Computed values

Q: What does r2SCAN+D3(BJ) give for Ga₂AlB₃N₆ (space group P6̄2m) (remark: doubtful)?
A: The directional harmonic mean hole mass ⟨1/mh*⟩⁻¹ is 0.694 m_e.

Q: What does rMS-RPBEl give for zinc tin trioxide (space group R32)?
A: The volume per atom is 11.8 Å³/atom.

Task: estimate the DFT-LDA result for CaAuBi (space group P63mc) (-1.5% biaxial strain in the (0001) plane).
Answer: density of states within about 0.2 eV of the Fermi energy 0.209 states/eV per atom

Q: What does PBEsol+DMFT give for LaNiAs2 (space group P4/nmm)?
A: The largest long-lived d-shell local moment in the paramagnetic state is 0.110 μB, the max. instantaneous d moment is 1.010 μB and the quasiparticle mass enhancement is 1.230.

Q: What does r2SCAN meta-GGA give for ordered Ir₃Sn₀.₅Ge₀.₅ (space group P4₂/mcm)?
A: The density of states within about 0.4 eV of the Fermi energy is 0.625 states/eV per atom and the ΔE relative to the I4̄2m configuration is 16.17 meV/atom.

Task: estimate the DFT (PBEsol) result for Ni₂AuIn₂ (space group P3m1) (under 16 GPa).
Answer: density of states within about 0.2 eV of the Fermi energy 0.465 states/eV per atom

Q: What does HSE06+D3(BJ) give for Sb₂Ga₂SSe₅ (space group P3̄m1)?
A: The density of states within about 0.2 eV of the Fermi energy is 0.095 states/eV per atom.

Q: What does HSE12s give for Cr₂HfTaC₂N₂ (space group C2/m)?
A: The theoretical band gap Eg is 0.00 eV.

Task: estimate the TASK result for Ti2WSi3C6 (space group P3m1).
Answer: density of states within about 0.4 eV of the Fermi energy 0.179 states/eV per atom

Q: What does mBEEF give for USAs (space group P4/nmm)?
A: The density of states within about 0.2 eV of the Fermi energy is 0.733 states/eV per atom, the spin polarization near the Fermi level is 79.77 % and the highest spin magnetic moment among all atomic sites is 2.545 μB.
Experimentally, USAs (P4/nmm) has an ordered moment of 1.14 μB (for U, neutron diffraction).

Task: estimate the MACE-MPA-0 (machine-learned potential) result for BiNi₂GaO₆ (space group R3) (remark: without LO-TO splitting).
Answer: highest Γ-point phonon frequency 596 1/cm

Task: estimate the SevenNet-0 (machine-learned potential) result for RbHgCO₃F (space group P6̄m2).
Answer: lowest zone-centre optic mode frequency (negative when imaginary) -210.0 1/cm

Q: What does r2SCAN-L give for W₂Mo₂CrC₅ (space group Amm2) ((001)-plane biaxial strain: -4.5%)?
A: The theoretical band gap Eg is 0.00 eV.

Task: estimate the r2SCAN meta-GGA result for Cd3LaZr2 (space group P4/mmm) (on the lattice of Mg3LaZr2).
Answer: density of states within about 0.2 eV of the Fermi energy 0.967 states/eV per atom

Task: estimate the DFT (PBEsol) result for NaScSSe (space group R3m).
Answer: formation energy from the elements -1.68 eV per atom

Q: What does DFT (PBEsol) give for SnGaF₅ (space group Immm)?
A: The volume per atom is 15.9 Å³/atom.

Task: estimate the r2SCAN+D4 result for Ag₂S₃ (space group R3̄m).
Answer: density of states within about 0.2 eV of the Fermi energy 0.448 states/eV per atom

Task: estimate the r2SCAN meta-GGA result for Na₁₂Li₂Mn₂O₉ (space group P3̄).
Answer: highest spin magnetic moment among all atomic sites 4.380 μB

Q: What does r2SCAN meta-GGA give for Mg₂AlBiO₆ (space group R3) ((0001)-plane biaxial strain: -0.8%) (remark: doubtful)?
A: The directional harmonic mean hole mass ⟨1/mh*⟩⁻¹ is 2.238 m_e.

Q: What does WC give for CsScMnI₆ (space group P312) ((0001)-plane biaxial strain: +1.5%)?
A: The highest spin magnetic moment among all atomic sites is 4.401 μB.

Q: What does HSE06 hybrid DFT give for SrAgTeBr (space group P4/nmm) (constrained to the SrAgTeCl lattice)?
A: The average nearest-neighbor distance ⟨dNN⟩ is 2.974 Å and the average distance from the Br site to its 8 nearest neighbors is 3.168 Å.

Task: estimate the r2SCAN+D3(BJ) result for elemental sulfur (space group C2/c).
Answer: volume per atom 25.3 Å³/atom
As measured, S (Fddd) has a volume of 25.32 Å³/atom (diffraction).

Task: estimate the DFT (PBEsol) result for GdSn3 (space group P4/mmm) (-0.5% uniaxial strain along [110]).
Answer: net magnetization 0.00 μ_B/atom

Q: What does OFR2 give for MgIr₂Ga₂ (space group P4/mbm) (under 3 GPa)?
A: The density of states within about 0.2 eV of the Fermi energy is 0.242 states/eV per atom.

Task: estimate the r2SCAN meta-GGA result for Ag₃Cu₂NiIn₂ (space group R3m).
Answer: formation energy from the elements 0.03 eV per atom

Task: estimate the vdW-DF2 result for LaLuAl2O6 (space group P4/mmm) (at 12 GPa).
Answer: volume per atom 10.4 Å³/atom

Task: estimate the DFT (PBEsol) result for LaNiAl (space group C2/m) (+3.38% shear strain between [010] and [100]).
Answer: density of states within about 0.2 eV of the Fermi energy 0.494 states/eV per atom, elastic strain energy 3.973 meV/atom and shear stress 1.873 GPa

Q: What does r2SCAN meta-GGA give for PbCd2HgSe4 (space group Ama2)?
A: The electron effective mass is 0.35 m_e.

Q: What does r2SCAN meta-GGA give for CuTi₂Sb₃ (space group P4̄m2) (constrained to the CuTa₂Sb₃ lattice)?
A: The density of states within about 0.2 eV of the Fermi energy is 0.737 states/eV per atom, the Hill shear modulus is 56.71 GPa, the aggregate Young's modulus Y (VRH) is 143.5 GPa, the elastic tensor component C11 is 171.1 GPa, the elastic tensor component C12 is 85.88 GPa and the elastic tensor component C13 is 59.55 GPa.

Task: estimate the r2SCAN+D3(BJ) result for HfSnTe₄ (space group P3̄m1) (under 4 GPa).
Answer: volume per atom 28.5 Å³/atom

Task: estimate the r2SCAN meta-GGA result for Ti₂Co₅NiAl₄ (space group I4/mmm) (under uniaxial strain of +1.5% in the [001] direction).
Answer: mean transverse normal strain -0.589 %

Q: What does MACE-MPA-0 (machine-learned potential) give for Rb₂MgMnF₆ (space group P4/mmm) ((001)-plane biaxial strain: +0.5%) (remark: not the ground state)?
A: The volume per atom is 15.4 Å³/atom.